Computed values

PBE gives HfZr (space group P-6m2) a lattice parameter a of 3.218 angstrom, a lattice parameter c of 5.124 angstrom, a crystallographic density Dx of 9.749 g cm⁻³, a mean nearest-neighbor separation of 3.165 angstrom, a distance from zirconium to the closest atom in its first coordination shell of 3.165 angstrom and a distance from Zr to its farthest first-shell neighbor of 3.218 angstrom.

PBE+U gives Ca3NiRhO6 (space group R-3c) a lattice parameter a of 9.218 angstrom and a lattice parameter c of 10.90 angstrom.

r2SCAN predicts that Sc2In (space group P63/mmc) has a lattice parameter a of 5.045 angstrom, a lattice parameter c of 6.288 angstrom, a crystallographic density Dx of 4.905 g cm⁻³, a mean nearest-neighbor separation of 2.990 angstrom, a distance from indium to the closest atom in its first coordination shell of 2.913 angstrom and a distance from In to its farthest first-shell neighbor of 3.310 angstrom. When Sc2In (P63/mmc) is measured, a = 5.05, c = 6.3 Å (powder).

PBE+D3(BJ) predicts that TiTaTe4 (space group P-3m1) has a lattice parameter a of 3.664 angstrom, a lattice parameter c of 12.96 angstrom, a crystallographic density Dx of 8.151 g cm⁻³, a mean nearest-neighbor separation of 2.764 angstrom, a distance from tellurium to the closest atom in its first coordination shell of 2.739 angstrom and a distance from Te to its farthest first-shell neighbor of 2.788 angstrom.

r2SCAN predicts that Ti6CN5 (space group P2/m) (-1.5% uniaxial strain along [010]) has a lattice parameter a of 5.229 angstrom, a cell length b of 2.964 angstrom, a lattice parameter c of 7.395 angstrom, a crystallographic density Dx of 5.350 g cm⁻³, a mean nearest-neighbor separation of 2.110 angstrom and a distance from nitrogen to the closest atom in its first coordination shell of 2.104 angstrom.

r2SCAN predicts that iodine pentoxide (I2O5) (space group P21/c, no. 14) (-3% biaxial strain in the (010) plane) has a lattice parameter a of 10.71 angstrom, a cell length b of 5.184 angstrom, a lattice parameter c of 7.988 angstrom, a crystallographic density Dx of 5.236 g cm⁻³, a mean nearest-neighbor separation of 1.818 angstrom and a distance from oxygen to the closest atom in its first coordination shell of 1.776 angstrom. As measured, I2O5 (P21/c) has a = 11.036, b = 5.063, c = 8.135 Å (diffraction, on the paper's own axes). As measured, unstrained I2O5 (P21/c) has a density of 5.08 g/cm³.

PBEsol predicts that BST50 (BaSrTi2O6) (space group Pm, no. 6) (-1.6% biaxial strain in the (100) plane) has a lattice parameter a of 4.051 angstrom, a cell length b of 3.868 angstrom, a lattice parameter c of 7.786 angstrom, a crystallographic density Dx of 5.672 g cm⁻³, a mean nearest-neighbor separation of 2.059 angstrom and a distance from titanium to the closest atom in its first coordination shell of 1.846 angstrom.

PBE predicts that CoMnNd6Mg (space group Immm, no. 71) has a lattice parameter a of 9.614 angstrom, a cell length b of 9.960 angstrom and a lattice parameter c of 10.75 angstrom.

r2SCAN gives FeRbCl3 (space group P63/mmc, no. 194) (+1% biaxial strain in the (0001) plane) a lattice parameter a of 7.185 angstrom, a lattice parameter c of 5.860 angstrom, a crystallographic density Dx of 3.140 g cm⁻³, a mean nearest-neighbor separation of 2.701 angstrom, a distance from chlorine to the closest atom in its first coordination shell of 2.478 angstrom and a distance from Cl to its farthest first-shell neighbor of 2.478 angstrom. As measured, unstrained FeRbCl3 (P63/mmc) has a = 6.99, c = 5.95 Å (4.2 K, neutron powder diffraction).

PBE gives delta′-NbN (space group P63/mmc) (+2% uniaxial strain along [0001]) a lattice parameter a of 2.970 angstrom, a lattice parameter c of 5.675 angstrom, a crystallographic density Dx of 8.188 g cm⁻³, a mean nearest-neighbor separation of 2.226 angstrom, a distance from nitrogen to the closest atom in its first coordination shell of 2.226 angstrom and a distance from N to its farthest first-shell neighbor of 2.226 angstrom. When unstrained NbN (hexagonal) is measured, the density is 8.4 g/cm³. When unstrained NbN (hexagonal, P63/mmc) is measured, a = 2.968, c = 5.548 Å.

PBE predicts that Ru2PAs (space group Pmc21, no. 26) has a lattice parameter a of 3.208 angstrom, a cell length b of 6.472 angstrom, a lattice parameter c of 5.675 angstrom, a crystallographic density Dx of 8.684 g cm⁻³, a mean nearest-neighbor separation of 2.325 angstrom and a distance from ruthenium to the closest atom in its first coordination shell of 2.258 angstrom.

PBE predicts that FeKSe2 (space group C2/c, no. 15) (-1.5% biaxial strain in the (001) plane) (remark: not the ground state) has a lattice parameter a of 7.227 angstrom, a cell length b of 11.52 angstrom, a lattice parameter c of 5.632 angstrom, a crystallographic density Dx of 3.875 g cm⁻³, a mean nearest-neighbor separation of 2.609 angstrom and a distance from potassium to the closest atom in its first coordination shell of 3.448 angstrom.

rev-vdW-DF2 gives LiSbO2 (space group P4mm, no. 99) (-0.8% uniaxial strain along [110]) a lattice parameter a of 3.777 angstrom, a lattice parameter c of 4.109 angstrom, a crystallographic density Dx of 4.553 g cm⁻³, a mean nearest-neighbor separation of 1.992 angstrom, a distance from antimony to the closest atom in its first coordination shell of 2.103 angstrom and a distance from Sb to its farthest first-shell neighbor of 2.103 angstrom.

PBE+U predicts that Cu3Gd2KS5 (space group Cmcm, no. 63) has a lattice parameter a of 3.987 angstrom, a cell length b of 13.91 angstrom and a lattice parameter c of 16.64 angstrom.

PBEsol gives double perovskite MoNiBa2O6 a lattice parameter a of 7.985 angstrom, a crystallographic density Dx of 6.852 g cm⁻³ and a mean nearest-neighbor separation of 2.120 angstrom. When it is measured, a = 8.049 Å (diffraction).

PBEsol predicts that RuHfPb2O6 (space group I4/m, no. 87) has a lattice parameter a of 5.644 angstrom, a lattice parameter c of 8.071 angstrom, a crystallographic density Dx of 10.20 g cm⁻³, a mean nearest-neighbor separation of 2.117 angstrom, a distance from hafnium to the closest atom in its first coordination shell of 2.058 angstrom and a distance from Hf to its farthest first-shell neighbor of 2.059 angstrom.

PBEsol gives InScN2 (space group Pna21) (-1.2% uniaxial strain along [100]) a lattice parameter a of 6.041 angstrom, a cell length b of 7.082 angstrom, a lattice parameter c of 5.507 angstrom, a crystallographic density Dx of 5.294 g cm⁻³, a mean nearest-neighbor separation of 2.103 angstrom and a distance from indium to the closest atom in its first coordination shell of 2.156 angstrom.

PBEsol gives GeSi9 (space group I-4m2, no. 119) a lattice parameter a of 3.859 angstrom, a lattice parameter c of 27.27 angstrom, a crystallographic density Dx of 2.662 g cm⁻³ and a mean nearest-neighbor separation of 2.359 angstrom.

PBE+U predicts that Bi4Cd3Gd2 (space group Cmce, no. 64) has a lattice parameter a of 6.689 angstrom, a cell length b of 16.41 angstrom and a lattice parameter c of 9.645 angstrom.

LDA gives InAlSb2 (space group P-4m2, no. 115) (+0.75% uniaxial strain along [001]) a lattice parameter a of 4.440 angstrom, a lattice parameter c of 6.326 angstrom, a crystallographic density Dx of 5.131 g cm⁻³, a mean nearest-neighbor separation of 2.699 angstrom, a distance from aluminum to the closest atom in its first coordination shell of 2.671 angstrom and a distance from Al to its farthest first-shell neighbor of 2.671 angstrom.

PBEsol gives VWNb2O8 (space group Cmm2, no. 35) (remark: not the ground state) a lattice parameter a of 6.729 angstrom, a cell length b of 6.820 angstrom, a lattice parameter c of 5.779 angstrom, a crystallographic density Dx of 6.870 g cm⁻³ and a mean nearest-neighbor separation of 1.965 angstrom.

PBEsol predicts that Ge3Si5 (space group Pmm2, no. 25) (+3% biaxial strain in the (001) plane) has a lattice parameter a of 4.028 angstrom, a cell length b of 4.033 angstrom, a lattice parameter c of 10.73 angstrom, a crystallographic density Dx of 3.413 g cm⁻³, a mean nearest-neighbor separation of 2.411 angstrom and a distance from silicon to the closest atom in its first coordination shell of 2.394 angstrom.

PBEsol predicts that TaInO2 (space group R-3m, no. 166) (at 5 GPa) has a lattice parameter a of 2.936 angstrom, a lattice parameter c of 21.75 angstrom, a crystallographic density Dx of 10.06 g cm⁻³, a mean nearest-neighbor separation of 2.308 angstrom, a distance from indium to the closest atom in its first coordination shell of 2.919 angstrom and a distance from In to its farthest first-shell neighbor of 2.936 angstrom.

PBEsol gives α-copper indium diselenide (+0.8% uniaxial strain along [110]) a lattice parameter a of 5.788 angstrom, a lattice parameter c of 11.55 angstrom, a crystallographic density Dx of 5.773 g cm⁻³, a mean nearest-neighbor separation of 2.453 angstrom, a distance from indium to the closest atom in its first coordination shell of 2.620 angstrom and a distance from In to its farthest first-shell neighbor of 2.622 angstrom. Experiment gives unstrained CuInSe2 (I-42d) a density of 5.65 g/cm³ (298 K). Experiment gives unstrained CuInSe2 (chalcopyrite, I-42d) a = 5.79, c = 11.62 Å.